Computed values

Formula	Symmetry	Case	Theory	Remark	Result	measured
InSe	-	sheet	r2SCAN	-	ionization energy 6.2 eV	-
GaVO4	Cmmm, orthorhombic	-	PBE	-	E_f -2.0 eV per atom	-
CoPt2NiSi4	Pm, monoclinic	ε_biax = -3% in the (010) plane, all other strains zero	r2SCAN	doubtful: the average over energy may be far from the value at the Fermi level itself, and can even change the other way	density of states within about 0.2 eV of the Fermi energy 0.253 states/eV per atom	-
FeCo2Ni	Cmmm, orthorhombic	-	EAM (force field)	without LO-TO splitting	highest phonon wavenumber at q = 0 (without LO–TO splitting) 314 cm^-1	-
Ni4AuCuSn2	R-3m, rhombohedral	biaxially strained by -3.6% in the (10-10) plane	PET-OMat-S (machine-learned potential)	-	cell volume per atom 14 Å³ per atom	-
VNbP2	P3m1, trigonal	under an applied pressure of 6 GPa	PBE	-	cell volume per atom 17 Å³ per atom	-
YCo4Al4Sn4	I4/mmm, tetragonal	-	PBE	-	a-axis lattice constant 8.878 Å; unit cell dimension c 5.412 Å	-
Zn2As2O7	C2/m, monoclinic	uniaxial strain ∥ [010]: +2%, transverse dimensions constant	PBE	-	conduction-band effective mass 0.26 m_0	-
β-quartz GeO2	P6_222, hexagonal	-	PET-OMat-S (machine-learned potential)	-	cell volume per atom 17 Å³ per atom	GeO2 (P42/mnm): volume 9.26 Å³/atom (diffraction)
Hf2VNi7	P-1	-	PBE	-	highest spin magnetic moment among all atomic sites 0.000 μB	-
Ge3BrI5	P3m1	-	rVV10	-	E_f -0.7 eV per atom	-
ordered Cd0.5Zn0.5Te	R3m, rhombohedral	-	Stillinger-Weber (force field)	-	cell volume per atom 31 Å³ per atom	-